| Compound | Space group | System | Functional | Remark | Result | experiment |
|---|---|---|---|---|---|---|
| Pb3CdSSe3 | #8 | - | PET-MAD-S 1.6 (machine-learned potential) | - | bulk modulus 52 GPa | - |
| Mn2InGe (manganese indium germanide) | #123 | - | r2SCAN | doubtful: it relaxed to a cell whose proportions differ from the given one's by over 8% | volume 17.1 Å³/atom | - |
| Pd2Cu3In3 intermetallic | #189 | - | SOGGA11 | - | energy of formation -0.20 eV/atom | - |
| NaLiTeO4 | #82 | +1.6% uniaxial strain along [110] | PBEsol | - | energy relative to the unstrained cell 0.276 meV/atom; uniaxial stress, positive in tension 0.342 GPa | - |
| ordered In0.6Ga0.4P0.4Sb0.6 | #5 | +0.8% biaxial strain in the (010) plane | GW (G0W0@HSE06) | - | calculated smallest direct gap 0.924 eV | - |
| YPd2Si2 (yttrium palladium silicide) | #139 | - | LDA | - | density of states within about 0.2 eV of the Fermi level 0.490 states/eV per atom | - |
| AgAl7 | P4/mmm | - | TPSS | - | volume 16.3 Å³/atom | - |
| CaZn2PI3 | #6 | - | r2SCAN | - | mean distance from the I site to its first shell of neighbours 2.986 Å | - |
| Pt3In4 intermetallic | #166 | - | LDA | - | density of states within about 0.2 eV of the Fermi level 0.379 states/eV per atom | - |
| ordered Mo0.5W0.5Se2 | #187 | - | LDA | - | volume 19.5 Å³/atom | - |
| ZrMnCoSi (zirconium manganese cobalt silicide) | #216 | - | MACE-MPA-0 (machine-learned potential) | - | volume 13.5 Å³/atom | - |
| ordered Ba0.8Ca0.2O | #87 | - | PBEsol | doubtful | mean electron mass 0.54 m_e | - |
| ordered CdS0.25Se0.75 | #121 | - | r²SCAN+D3(BJ)-ATM | doubtful | mean electronic relative permittivity 6.286; long-wavelength refractive index (mean over directions) 2.507 | CdS0.25Se0.75 (alloy, P63mc): refractive index = 2.38 (film, transmission) |
| ordered Cs0.5K0.5InPb | #99 | - | r2SCAN | - | volume 38.5 Å³/atom | - |
| LiSeSbS | #6 | - | HSE06 | - | lowest optical phonon at the zone centre (negative if imaginary) 97.25 cm⁻¹ | - |
| Zn2SSe | P63mc | - | PBE0 | - | calculated smallest direct gap 3.321 eV | - |